PET-MAD-S 1.6 (machine-learned potential) predicts that GaSn4 (Ccce) (remark: doubtful: it relaxed to a cell whose proportions differ from the given one's by over 8%; without LO-TO splitting) has a maximum zone-center phonon frequency (no LO-TO splitting) of 151 cm⁻¹.
MACE-MPA-0 (machine-learned potential) predicts that Pb2RuSnO6 (I4/m) (remark: without LO-TO splitting) has a maximum zone-center phonon frequency (no LO-TO splitting) of 631 cm⁻¹.
SevenNet-l3i5+D3(BJ) (machine-learned potential) predicts that In4Te5O (Cm) (remark: without LO-TO splitting) has a maximum zone-center phonon frequency (no LO-TO splitting) of 560 cm⁻¹.
DFT (PBEsol) gives Mg3SeTe2 (I-4m2) (remark: without LO-TO splitting) a maximum zone-center phonon frequency (no LO-TO splitting) of 294 cm⁻¹.
DFT (PBEsol) predicts that ThCN (C2/m) (+1% biaxial strain in the (100) plane) (remark: doubtful: the cell isn't fully relaxed; without LO-TO splitting) has a maximum zone-center phonon frequency (no LO-TO splitting) of 1832 cm⁻¹.
MACE-MPA-0 (machine-learned potential) gives MnCoO2 (I41/amd) (remark: without LO-TO splitting) a maximum zone-center phonon frequency (no LO-TO splitting) of 387 cm⁻¹.
DFT (PBE) gives pretulite (ScPO4) (remark: without LO-TO splitting) a maximum zone-center phonon frequency (no LO-TO splitting) of 1034 cm⁻¹.
RPBE predicts that GaSb (I-4m2) (-1.5% uniaxial strain along [110]) (remark: without LO-TO splitting) has a maximum zone-center phonon frequency (no LO-TO splitting) of 127 cm⁻¹. As measured, GaSb (F-43m) has a highest zone-centre phonon of 226 cm⁻¹ (by Raman scattering, on a bulk sample).
DFT (PBE) predicts that VZn3 (Pm-3m) (-1.5% biaxial strain in the (001) plane) (remark: without LO-TO splitting) has a maximum zone-center phonon frequency (no LO-TO splitting) of 270 cm⁻¹.
PET-OMAD-S (machine-learned potential) gives B2 YRh (Pm-3m) (remark: without LO-TO splitting) a maximum zone-center phonon frequency (no LO-TO splitting) of 148 cm⁻¹.
DFT (PBE) gives Ni4AgCuSn2 (P4/mmm) (remark: without LO-TO splitting) a maximum zone-center phonon frequency (no LO-TO splitting) of 229 cm⁻¹.
PET-OMAD-S (machine-learned potential) predicts that FeSbAs (Pmn21) (-1% biaxial strain in the (001) plane) (remark: without LO-TO splitting) has a maximum zone-center phonon frequency (no LO-TO splitting) of 315 cm⁻¹.
DFT (PBEsol) gives SnHf2O6 (C222) (remark: without LO-TO splitting) a maximum zone-center phonon frequency (no LO-TO splitting) of 952 cm⁻¹.
PBE+U gives alpha-NaCoO2 (remark: without LO-TO splitting) a maximum zone-center phonon frequency (no LO-TO splitting) of 585 cm⁻¹. Experimentally, it has a highest zone-centre phonon of 586.4 cm⁻¹ (alpha, three-layer hexagonal cell, powder, 300 K, Raman).
DFT (PBE) gives Cd2HgZnS4 (P3m1) (remark: without LO-TO splitting) a maximum zone-center phonon frequency (no LO-TO splitting) of 307 cm⁻¹.
DFT (PBE) predicts that RuFeTe2Se2 (P2/m) (+1% biaxial strain in the (100) plane) (remark: doubtful; without LO-TO splitting) has a maximum zone-center phonon frequency (no LO-TO splitting) of 281 cm⁻¹.